At the HSE06@PBE level, the (110) face of Li4C2PN3 (space group Amm2, no. 38) (4.0 Å film) shows an ionization potential of 5.49 eV.

According to r²SCAN+D3(BJ), an ultrathin sheet of ordered Sb2Se1.5Te1.5 (space group Pm, no. 6) (1 layer) has an ionization potential of 4.75 eV.

According to PBEsol, the (11-20) face of wurtzite cadmium telluride (space group P63mc, no. 186) (7.0 Å film) has an ionization potential of 5.54 eV. Experimentally, CdTe (F-43m) has an ionisation energy of 5.8 eV.

According to PBE, the (100) surface of rutile GeO2 (space group P42/mnm) (4.4 Å film) has an ionization potential of 8.58 eV.

At the HSE06@PBE level, the (100) face of ordered Si0.5Ge0.5 (space group C2/c, no. 15) (9.6 Å film, hydrogen-capped) shows an ionization potential of 4.96 eV.

At the HSE06@PBE level, an ultrathin sheet of ordered InSe0.5S0.5 (space group R3m, no. 160) (4 layers) (remark: doubtful) shows an ionization potential of 6.30 eV.

According to LDA, an ultrathin sheet of PbAs2Se2Te2 (space group R-3m, no. 166) (2 layers) has an ionization potential of 5.22 eV.

At the r²SCAN level, the (100) face of LiGaSSe (space group Pmn21, no. 31) (9.7 Å film) shows an ionization potential of 6.04 eV.

At the r²SCAN level, the (11-20) face of ordered MgS0.5Se0.5 (space group R3m, no. 160) (18.2 Å film) shows an ionization potential of 6.52 eV.

According to r²SCAN+rVV10, an ultrathin sheet of ordered Sn0.75Ge0.25Se2 (space group P-3m1, no. 164) (1 layer) has an ionization potential of 6.18 eV.

At the PBEsol level, the (10-10) face of hexagonal-diamond germanium (13.8 Å film, hydrogen-capped) shows an ionization potential of 4.16 eV.

According to r²SCAN, the (010) face of ordered Sb2Se0.5Te2.5 (space group C2/m, no. 12) (8.5 Å film) has an ionization potential of 5.10 eV.

According to PBE, the (10-11) surface of SrCd2As2 (space group P-3m1) (10.2 Å film) has an ionization potential of 3.81 eV.

At the PBE level, an ultrathin sheet of chromium triiodide shows an ionization potential of 5.79 eV.

According to optB88-vdW, the (11-20) face of zinc silicon nitride (space group R3m, no. 160) (7.6 Å film) has an ionization potential of 5.72 eV.

According to r²SCAN, a (110) surface slab of silica (about 12 Å thick, with S for the outermost O) has an ionization potential of 7.42 eV.

At the PBE level, the (11-20) face of zinc germanium nitride (space group R3m, no. 160) (9.7 Å film) shows an ionization potential of 5.36 eV.

At the PBEsol level, an ultrathin sheet of Zr3TeS5 shows an ionization potential of 5.83 eV.

According to PBEsol, the (100) face of copper antimony disulfide (space group Pnma, no. 62) (9.0 Å film) has an ionization potential of 5.14 eV. Experimentally, CuSbS2 (Pnma) has an ionisation energy of 4.98 eV (surface cleaned in vacuo, no thermal treatment, Sb- and S-rich surface, XPS).

According to r²SCAN, an ultrathin sheet of HfSSe (remark: doubtful) has an ionization potential of 6.17 eV.

According to PBEsol, the (100) face of tetragonal STO (11.0 Å film) has an ionization potential of 6.31 eV. Experimentally, SrTiO3 (cubic perovskite, Pm-3m) has an ionisation energy of 7.5 eV ((001) face, photoelectron spectroscopy).

At the PBE level, the (010) face of ordered Ba0.5Sr0.5ZnOS (space group Amm2, no. 38) (3.9 Å film) shows an ionization potential of 4.68 eV.

At the PBE0@PBE level, the (11-20) face of In2GaP3 (space group P3m1, no. 156) (6.1 Å film) shows an ionization potential of 6.03 eV.

At the LDA level, an ultrathin sheet of SnHfO3 (space group R-3, no. 148) (2 layers) shows an ionization potential of 5.08 eV.